First-principles data

We ran PET-OMat-S (machine-learned potential) on Ga4Cl7 (R-3m) (at 2 GPa) and found that its V/N is 26 Å³ per atom.
In experiments on AlN (P63mc), the volume is 10.43 Å³/atom (diffraction). When aluminum nitride (AlN) (Fm3̄m, cubic) is calculated with r2SCAN, the V/N is 8 Å³ per atom.
In experiments on ZnO (hexagonal, P63mc), the Young's modulus is 122 GPa (polycrystal, 293 K). In experiments on ZnO (wurtzite, P63mc), the shear modulus is 45 GPa. We ran revPBE on rocksalt zinc oxide and found that its shear modulus (VRH average) is 60.79 GPa, its VRH-averaged elastic modulus E is 161.6 GPa, its elastic tensor component C11 is 209.9 GPa, its elastic tensor component C12 is 131.0 GPa and its elastic tensor component C44 is 81.26 GPa.
When MnKAs₃O₉ (P6̄c2, hexagonal) is calculated with PBE+U, the formation enthalpy is -1.8 eV atom⁻¹.
In the lab, unstrained ZnTe (sphalerite, F-43m) shows an electronic permittivity of 7.28. We ran AM05 on zinc telluride (ZnTe) (+1.5% (001) biaxial strain, out-of-plane dimension fixed) (remark: doubtful) and found that its average ε_∞ is 9.363.
We ran PBEsol on intermetallic Th₃Tl₅ (Cmcm, orthorhombic) (+0.5% equibiaxial strain in (001)) and found that its density of states within about 0.4 eV of the Fermi energy is 0.619 states/eV per atom, its strain energy E_s is 0.546 meV atom⁻¹ and its average in-plane stress (tensile positive) is 0.647 GPa.
When the scandium aluminum nitride ScAlN₂ (P3m1, trigonal) (pressure: 5 GPa) is calculated with r2SCAN (remark: without LO-TO splitting), the highest optical phonon frequency at Γ is 703 cm^-1.
We ran PBE on Mg₃SSeTe (P3m1, trigonal) (pressure: 2 GPa) and found that its length of lattice vector a is 4.215 angstrom, its lattice parameter c is 10.41 angstrom, its density is 3.231 g/cc, its average nearest-neighbour interatomic distance is 2.534 angstrom, its minimum distance from Te to its nearest neighbors is 2.699 angstrom and its longest Te bond length in the first coordination shell is 2.763 angstrom.
We ran PBE on intermetallic BaCu₃Ga₄ (P4/mmm, tetragonal) (+1.5% (001) biaxial strain, out-of-plane dimension fixed) and found that its density of states within about 0.2 eV of the Fermi energy is 0.456 states/eV per atom, its strain energy E_s is 3.347 meV atom⁻¹ and its average in-plane stress (tensile positive) is 1.794 GPa.
When a 2D form of BiSnSbTe₄ is calculated with LDA, the calculated minimum direct energy gap is 0.778 eV.
When CoNiCu2 (Pmmm) is calculated with LDA, the density of states within about 0.2 eV of the Fermi energy is 1.256 states/eV per atom, the ⟨v_F⟩ is 2.371 10⁵ m/s, the spin polarisation in the vicinity of the Fermi level is -65.76 % and the highest spin magnetic moment among all atomic sites is 1.532 μB.
We ran PBE+U on intermetallic BeEu₃Pd₈ (P6₃/mmc, hexagonal) and found that its magnetic moment is 1.8 μB per atom.
When TaNbAsP (Pmm2) (+1.6% uniaxial strain along [010], other dimensions held) is calculated with PET-OMAD-S (machine-learned potential), the strain energy E_s is 3.616 meV atom⁻¹ and the axial stress under uniaxial loading (tensile positive) is 4.418 GPa.
We ran CHGNet 0.3.0 (machine-learned potential) on the niobium chromium nitride NbCrN₂ (Pmm2, orthorhombic) and found that its V/N is 10 Å³ per atom.
When MgNiCo4O8 (F-43m) is calculated with PBEsol, the formation enthalpy is -1.3 eV atom⁻¹.
When the scandium aluminum gallium phosphide Sc₂AlGa₃P₆ (Cm, monoclinic) (pressure: 1.5 GPa) is calculated with r2SCAN, the V/N is 18 Å³ per atom.
We ran PET-OMAD-S (machine-learned potential) on intermetallic IrRh₂Al₃ (Cmmm, orthorhombic) and found that its shear modulus (VRH average) is 104.9 GPa, its VRH-averaged elastic modulus E is 268.5 GPa, its Poisson's ratio (Voigt–Reuss–Hill average) is 0.280, its longitudinal sound velocity v_l (polycrystalline) is 5.840 km s⁻¹, its shear sound speed (polycrystalline) is 3.230 km s⁻¹ and its Debye temperature derived from elastic moduli is 453.6 K.
When the nickel molybdenum silicide Ni₆MoSi₆ (P6/mmm, hexagonal) (+2.4% equibiaxial strain in (0001)) is calculated with MACE-MPA-0 (machine-learned potential), the strain energy E_s is 15.97 meV atom⁻¹ and the average in-plane stress (tensile positive) is 8.395 GPa.
We ran PBE on the sodium silver antimonide NaAg₄Sb₂ (R3̄m, rhombohedral) and found that its formation enthalpy is -0.1 eV atom⁻¹.
We ran PBE on the cobalt nickel silicide Co₃Ni₂Si₁₀ (I4/mmm, tetragonal) (-1.6% equibiaxial strain in (110)) and found that its V/N is 13 Å³ per atom.
Experiment gives NiAl (Pm-3m) a shear modulus of 71.5 GPa (B2, 298 K) and a Young's modulus of 188 GPa (polycrystal, 298 K). We ran PBEsol on B2 nickel monoaluminide and found that its density of states within about 0.2 eV of the Fermi energy is 0.411 states/eV per atom, its ⟨v_F⟩ is 7.266 10⁵ m/s, its shear modulus (VRH average) is 79.13 GPa, its VRH-averaged elastic modulus E is 206.0 GPa, its intraband plasma frequency ω_p (isotropic average) is 7.289 eV and its (ρλ)_avg over directions is 7.145 10⁻¹⁶ Ω m².
In the lab, LiNbO2 (P63/mmc) shows a volume of 9.66 Å³/atom (diffraction). We ran PBE on lithium niobite (LiNbO₂) (P3m1, trigonal) and found that its V/N is 10 Å³ per atom.
When SnHf₂GeO₈ (P2, monoclinic) is calculated with revTPSS (remark: doubtful: it includes the strain energy of another functional's geometry), the formation enthalpy is -2.5 eV atom⁻¹.
As measured, PbAu2 (Fd-3m) has a volume of 20.75 Å³/atom (diffraction). When cubic Laves phase PbAu₂ is calculated with PBEsol, the V/N is 21 Å³ per atom.